{"compound": "B11 TiAu", "space_group": "P4/nmm, no. 129", "system": "(001) plane strained biaxially by -1%", "method": "HSE06", "calculated VBM–CBM gap [eV]": 0.00}
{"compound": "Ti2SiAsTe2", "space_group": "P-4m2, no. 115", "method": "PBEsol+DMFT", "calculated VBM–CBM gap [eV]": 0.00}
{"compound": "V3Mo3Si2", "space_group": "R32", "system": "+5.4% shear strain between [1-100] and [0001]", "method": "PBEsol", "calculated VBM–CBM gap [eV]": 0.00}
{"compound": "SbSeBr (antimony selenide bromide)", "space_group": "P3m1, no. 156", "method": "DD-RSH-CAM", "calculated VBM–CBM gap [eV]": 1.48, "experimental value": "SbSeBr (SbSI type, Pnma): band gap 1.84 eV"}
{"compound": "ScNi4Cu intermetallic", "space_group": "F-43m, no. 216", "method": "HSE06", "calculated VBM–CBM gap [eV]": 0.00}
{"compound": "Ti2SSe3", "space_group": "P-1", "method": "vdW-DF2", "calculated VBM–CBM gap [eV]": 0.00}
{"compound": "Cu3AgPb2S4Se2", "space_group": "P1", "method": "PBEsol", "calculated VBM–CBM gap [eV]": 0.00}
{"compound": "vanadium ruthenium titanium nitride (VRu2TiN4)", "space_group": "P3m1, no. 156", "method": "WC", "calculated VBM–CBM gap [eV]": 0.00}
{"compound": "barium lanthanum oxide (BaLa2O4)", "space_group": "Cmcm, no. 63", "system": "under uniaxial strain of +1.5% in the [100] direction", "method": "vdW-DF-C09", "calculated VBM–CBM gap [eV]": 2.55}
{"compound": "barium vanadium oxide (BaV3O8)", "space_group": "P21/m, no. 11", "method": "HSE06", "calculated VBM–CBM gap [eV]": 2.51}
{"compound": "Hf3Nb3Ir2 intermetallic", "space_group": "Pmm2, no. 25", "method": "r2SCAN-L", "calculated VBM–CBM gap [eV]": 0.00}
{"compound": "WS2", "space_group": "P-6m2", "system": "at 0.5 GPa", "method": "DSH", "calculated VBM–CBM gap [eV]": 1.77, "experimental value": "WS2 (P-6m2): band gap 2.38 eV (film, 1 layer, 300 K, scanning tunnelling spectroscopy)"}